{"compound": "YbNi2Si2", "space_group": "I4/mmm", "method": "r²SCAN", "remark": "without LO-TO splitting", "highest zone-center phonon frequency [cm⁻¹]": 378}
{"compound": "CaHfNbIr2 intermetallic", "space_group": "No. 119", "method": "PET-OMat-S (machine-learned potential)", "remark": "without LO-TO splitting", "highest zone-center phonon frequency [cm⁻¹]": 212}
{"compound": "ordered AlAs0.25P0.75", "space_group": "No. 38", "method": "PET-OMat-S+D3(BJ) (machine-learned potential)", "remark": "without LO-TO splitting", "highest zone-center phonon frequency [cm⁻¹]": 434}
{"compound": "zinc-blende boron phosphide", "system": "+4.5% [110]/[001] shear strain", "method": "HSE06", "remark": "without LO-TO splitting", "highest zone-center phonon frequency [cm⁻¹]": 867, "lab value": "unstrained BP (zinc blende, F-43m): highest zone-centre phonon = 794 cm⁻¹ (300 K, Raman scattering)"}
{"compound": "Ge7SiSn4", "space_group": "No. 156", "method": "r²SCAN", "remark": "without LO-TO splitting", "highest zone-center phonon frequency [cm⁻¹]": 362}
{"compound": "ordered BeS0.5Te0.5", "space_group": "No. 122", "system": "(001) biaxial strain, ε = +3.6%", "method": "PBEsol", "remark": "without LO-TO splitting", "highest zone-center phonon frequency [cm⁻¹]": 562}
{"compound": "ZrTi2Pd3Zn6 intermetallic", "space_group": "No. 44", "method": "r²SCAN", "remark": "without LO-TO splitting", "highest zone-center phonon frequency [cm⁻¹]": 261}
{"compound": "Hf2MoIn", "space_group": "P4/mmm", "system": "at 6 GPa", "method": "r²SCAN", "remark": "without LO-TO splitting", "highest zone-center phonon frequency [cm⁻¹]": 208}
{"compound": "Ba2ScZrO6 (barium scandium zirconium oxide)", "space_group": "No. 225", "method": "MACE-MPA-0 (machine-learned potential)", "remark": "without LO-TO splitting", "highest zone-center phonon frequency [cm⁻¹]": 702}
{"compound": "Mg3Y3ZnSi2 (magnesium yttrium zinc silicide)", "space_group": "No. 189", "method": "PBEsol", "remark": "without LO-TO splitting", "highest zone-center phonon frequency [cm⁻¹]": 303}
{"compound": "NaCl-type thallium bromide", "method": "PBEsol", "remark": "without LO-TO splitting", "highest zone-center phonon frequency [cm⁻¹]": 60, "lab value": "TlBr (Pm-3m): zone-centre TO phonon = 43 cm⁻¹ (table mostly at 300 K)"}
{"compound": "cesium silver bismuth chloride double perovskite", "space_group": "No. 225", "method": "PBEsol", "remark": "without LO-TO splitting", "highest zone-center phonon frequency [cm⁻¹]": 273, "lab value": "highest zone-centre phonon = 280 cm⁻¹ (single crystal, Raman spectroscopy at 532 nm)"}